{"compound": "InBP2", "space_group": "P-4m2", "method": "PET-MAD-S 1.6 (machine-learned potential)", "formation energy from the elements [eV atom⁻¹]": -0.04}
{"compound": "Ga2TeSe", "system": "2D sheet, +1.5% uniaxial strain along the shortest lattice vector", "method": "PET-OMat-S+D3(BJ) (machine-learned potential)", "E_strained − E_unstrained [meV per atom]": 1.381, "2D uniaxial stress σ (positive in tension) [N/m]": 0.886}
{"compound": "Zr2GeSiO8", "space_group": "R3m", "system": "at 1.5 gigapascals", "method": "DFT (PBE)", "volumetric change [%]": -1.499}
{"compound": "NiSnNb2O8", "space_group": "C2/m", "method": "PBE+U", "max. atomic spin moment m_s [μB]": 1.812, "direction-averaged hole mass m_h (harmonic mean) [m₀]": 1.465}
{"compound": "V", "space_group": "Im-3m", "system": "at 7.5 GPa", "method": "PET-MAD-S 1.6 (machine-learned potential)", "volume [A^3/atom]": 12.7, "lab value": "V (Im-3m) at ambient pressure: volume 13.88 Å³/atom (diffraction)"}
{"compound": "AgCuAl3", "space_group": "P3m1", "method": "DFT (PBEsol)", "density of states within about 0.2 eV of the Fermi energy [states/eV per atom]": 0.289}
{"compound": "K2SbNbO6", "space_group": "Fm-3m", "method": "GW (G₀W₀@PBEsol)", "calculated E_gap [eV]": 3.57}
{"compound": "Ga4TeSe2S", "space_group": "P3m1", "method": "PBE+D3", "m_e* [m₀]": 0.11}
{"compound": "NiPt", "space_group": "P4/mmm", "system": "on the lattice of NiFe", "method": "r2SCAN meta-GGA", "remark": "doubtful", "elastic modulus C44 [GPa]": 219.1, "Voigt-Reuss-Hill Poisson ratio ν_VRH": 0.340, "longitudinal sound speed in the polycrystalline material [km/s]": 6.314, "isotropic aggregate V_S [km/s]": 3.107, "θ_D from the mean sound velocity [K]": 465.0}
{"compound": "ZrSi", "space_group": "Cmmm", "system": "lattice parameters set to TiSi values", "method": "r2SCAN meta-GGA", "density of states within about 0.2 eV of the Fermi energy [states/eV per atom]": 0.318}
{"compound": "BaCaTi2O6", "space_group": "Amm2", "system": "-1.5% biaxial strain in the (001) plane", "method": "r2SCAN meta-GGA", "E_strained − E_unstrained [meV per atom]": 7.037, "direction-averaged in-plane stress σ_ip (positive for tension) [GPa]": -5.926}
{"compound": "W4VN5", "space_group": "I4/m", "method": "SevenNet-l3i5 (machine-learned potential)", "volume [A^3/atom]": 10.1}
{"compound": "HfNb2CN2", "space_group": "P3m1", "method": "r2SCAN meta-GGA", "formation energy from the elements [eV atom⁻¹]": -1.25}
{"compound": "AlBP2", "space_group": "R3m", "method": "MACE-MPA-0 (machine-learned potential)", "lowest zone-center optical phonon frequency (negative if imaginary) [cm⁻¹]": 130.2}
{"compound": "MoNbSe2Te2", "space_group": "P3m1", "method": "r2SCAN+D3(BJ)", "density of states within about 0.2 eV of the Fermi energy [states/eV per atom]": 0.525}
{"compound": "Ge2Si5", "space_group": "Cm", "method": "GFN1-xTB (tight binding)", "volume [A^3/atom]": 22.6}
{"compound": "CdMg5Te6", "space_group": "C2", "system": "-1% [010] uniaxial strain", "method": "PET-MAD-S 1.6 (machine-learned potential)", "E_strained − E_unstrained [meV per atom]": 0.493, "uniaxial stress (tension positive) [GPa]": -0.613}
{"compound": "TiWN2", "space_group": "P3m1", "method": "DFT (PBE)", "density of states within about 0.2 eV of the Fermi energy [states/eV per atom]": 0.231, "average Fermi velocity [10⁵ m/s]": 2.585}
{"compound": "Al2PSb", "space_group": "P3m1", "method": "r2SCAN+D4", "volume [A^3/atom]": 24.5}
{"compound": "WVS3Te", "space_group": "P3m1", "system": "lattice parameters set to WMoS3Te values", "method": "DFT (PBEsol)", "magnetic moment [μ_B/atom]": 0.10}
{"compound": "In2Ga2AsP3", "space_group": "R3m", "method": "DFT (PBE)", "formation energy from the elements [eV atom⁻¹]": -0.27}
{"compound": "Mg6SeTe5", "space_group": "Cmmm", "system": "+2.4% biaxial strain in (001), no Poisson relaxation", "method": "MACE-MPA-0 (machine-learned potential)", "remark": "without LO-TO splitting", "highest phonon wavenumber at q = 0 (without LO–TO splitting) [cm⁻¹]": 169}
{"compound": "CoZnO2", "space_group": "P3m1", "system": "-3% biaxial strain in (0001), no Poisson relaxation", "method": "DFT-LDA", "remark": "not the ground state", "mean nearest-neighbour distance [Å]": 1.870, "shortest center-to-vertex distance in the Co coordination polyhedron [Å]": 1.849, "longest Co bond length in the first coordination shell [Å]": 1.926}
{"compound": "TaNbC2", "space_group": "P4/mmm", "system": "+1.5% (110) biaxial strain", "method": "DFT (PBEsol)", "volume [A^3/atom]": 11.2}
{"compound": "WTe3O12", "space_group": "Pm", "system": "lattice parameters set to WMo3O12 values", "method": "rVV10", "mean nearest-neighbour distance [Å]": 1.890, "Te-site bond length averaged over the 5 nearest neighbours [Å]": 1.978}
{"compound": "zinc-blende AlAs", "space_group": "F-43m", "system": "+1.2% uniaxial strain along [001]", "method": "PBE+D3(BJ)", "direction-averaged hole mass m_h (harmonic mean) [m₀]": 0.257, "E_strained − E_unstrained [meV per atom]": 0.776, "uniaxial stress (tension positive) [GPa]": 0.915}
{"compound": "In3GaSe4", "space_group": "P3m1", "method": "PBE+D3(BJ)", "formation energy from the elements [eV atom⁻¹]": -0.49}
{"compound": "TaNb3Se8", "space_group": "P2/m", "system": "+1% (100) biaxial strain", "method": "DFT (PBE)", "density of states within about 0.4 eV of the Fermi energy [states/eV per atom]": 0.646}
{"compound": "Sr2TiMnO6", "space_group": "P4/mmm", "method": "DFT-LDA", "remark": "not the ground state", "magnetic moment [μ_B/atom]": 0.30}
{"compound": "CrSe2", "system": "2D sheet", "method": "r2SCAN meta-GGA", "electron work function [eV]": 6.07}
{"compound": "R8 Ge", "method": "Tersoff (force field)", "remark": "doubtful: it relaxed to a cell whose proportions differ from the given one's by over 8%", "volume [A^3/atom]": 20.7, "lab value": "Ge (Fd-3m): volume 22.63 Å³/atom (diffraction)"}
{"compound": "CsPt2Se3", "space_group": "R-3m", "system": "+2% biaxial strain in the (10-10) plane, other dimensions held", "method": "DFT-LDA", "direction-averaged hole mass m_h (harmonic mean) [m₀]": 0.865, "E_strained − E_unstrained [meV per atom]": 4.580, "direction-averaged in-plane stress σ_ip (positive for tension) [GPa]": 1.359}